{"formula": "Rh3CuAl4", "sg": "P4/mmm, #123", "xc": "MACE-MPA-0 (machine-learned potential)", "frequency of the lowest Γ-point optical mode (negative values denote imaginary frequencies) [cm⁻¹]": 83.74}
{"formula": "ScAl2N3", "sg": "I-4m2, #119", "case": "under 2.5 GPa pressure", "xc": "PET-OMAD-S (machine-learned potential)", "average volume per atom [Å³ per atom]": 11.5}
{"formula": "M'-GdTaO4", "xc": "OFR2", "highest spin moment of any atom [Bohr magnetons]": 6.649}
{"formula": "ordered Hf0.75Zr0.25GeSb", "sg": "I4mm, #107", "case": "under 4 GPa pressure", "xc": "r²SCAN+SOC", "density of electronic states g(E) within roughly 0.4 eV on either side of the Fermi level [states/eV per atom]": 0.316}
{"formula": "LaYNi8Ge2", "sg": "Immm, #71", "xc": "HSE06", "ΔEf [eV/atom]": -0.47}
{"formula": "MgSeO4", "sg": "I-4, #82", "experiment": "MgSeO4 (phase not stated): formation enthalpy -968.51 kJ/mol, or -1.673 eV/atom (298 K)", "xc": "MACE-MPA-0 (machine-learned potential)", "ΔEf [eV/atom]": -1.55}
{"formula": "ordered ZrIn0.5Al0.5", "sg": "P4/mmm, #123", "case": "under biaxial strain of +1% in the (100) plane, other dimensions fixed", "xc": "LDA", "frequency of the lowest Γ-point optical mode (negative values denote imaginary frequencies) [cm⁻¹]": 99.77}
{"formula": "MgLaNiSi2", "sg": "I-4m2, #119", "xc": "r2SCAN", "ΔEf [eV/atom]": -0.59}
{"formula": "Ba2BiTaO6", "sg": "C2/m", "case": "+1% uniaxial strain along [001]", "experiment": "Ba2BiTaO6 (R-3): band gap 3.2 eV (film, 40 nm, optical absorption)", "xc": "HSE06", "calculated band-gap energy [eV]": 3.48}
{"formula": "BiGeSbSe4", "sg": "R3m", "xc": "LDA", "VRH shear modulus G [GPa]": 31.39, "Young's modulus E in the Hill approximation [GPa]": 77.38, "C11 [GPa]": 101.8, "C12 [GPa]": 28.10, "C13 [GPa]": 30.89}
{"formula": "Ni3CuAl2", "sg": "P4/mmm", "xc": "MACE-MPA-0 (machine-learned potential)", "remark": "without LO-TO splitting", "highest phonon wavenumber at q = 0 (without LO–TO splitting) [cm⁻¹]": 319}
{"formula": "CaCu4Sn", "sg": "F-43m, #216", "xc": "mBEEF", "ΔEf [eV/atom]": -0.24}
{"formula": "V2MoRh", "sg": "P4/mmm, #123", "xc": "PBEsol", "density of electronic states g(E) within roughly 0.2 eV on either side of the Fermi level [states/eV per atom]": 1.150, "average band velocity magnitude at EF [10⁵ m/s]": 2.994, "VRH shear modulus G [GPa]": 91.30, "Young's modulus E in the Hill approximation [GPa]": 244.2, "C11 [GPa]": 370.1, "C12 [GPa]": 185.6}
{"formula": "Zr3RuAl3Sn2", "sg": "P-62m, #189", "xc": "r2SCAN", "ΔEf [eV/atom]": -0.56}
{"formula": "Mg2SiO4", "sg": "Cmc21, #36", "experiment": "Mg2SiO4 (forsterite): refractive index 1.67 (at 589 nm, single value for birefringent crystal)", "xc": "r²SCAN+D3(BJ)", "orientationally averaged electronic relative permittivity εr,∞": 3.085, "n_avg (long-wavelength limit, mean over directions)": 1.756}
{"formula": "Li2MgHgAs2", "sg": "P-4m2", "xc": "LDA", "average volume per atom [Å³ per atom]": 19.3}
{"formula": "CaPbC4N4S4", "sg": "C2", "xc": "HSE06", "length of lattice vector a [Å]": 10.04, "lattice parameter b [Å]": 6.433, "length of lattice vector c [Å]": 8.116, "calculated density [g/cm³]": 3.038, "avg. NN distance rNN [Å]": 1.505, "β angle of the conventional unit cell [°]": 89.92}
{"formula": "LaTaO4", "sg": "Cmc21, #36", "xc": "B3PW91", "calculated direct gap Eg,dir [eV]": 5.257}
{"formula": "ZrNbAlC", "sg": "P-3m1", "xc": "SevenNet-0 (machine-learned potential)", "average volume per atom [Å³ per atom]": 16.1}
{"formula": "Ti3Nb3Si4", "sg": "Amm2, #38", "xc": "PET-OMAD-S (machine-learned potential)", "frequency of the lowest Γ-point optical mode (negative values denote imaginary frequencies) [cm⁻¹]": 126.7}
{"formula": "Ta2ZrWC3", "sg": "R3m, #160", "xc": "SCAN", "remark": "doubtful: it includes the strain energy of another functional's geometry", "ΔEf [eV/atom]": -0.51}
{"formula": "zinc-blende AlAs", "sg": "F-43m", "case": "-0.75% biaxial strain in the (001) plane", "experiment": "unstrained AlAs (F-43m): volume 22.67 Å³/atom (diffraction)", "xc": "LDA", "average volume per atom [Å³ per atom]": 22.2}
{"formula": "Be3Zn2Se2Te3", "sg": "R3m, #160", "xc": "r2SCAN", "reciprocal of the direction-averaged inverse hole effective mass [m0]": 0.352}
{"formula": "GaB2P3", "sg": "P3m1, #156", "xc": "SevenNet-0 (machine-learned potential)", "average volume per atom [Å³ per atom]": 14.1}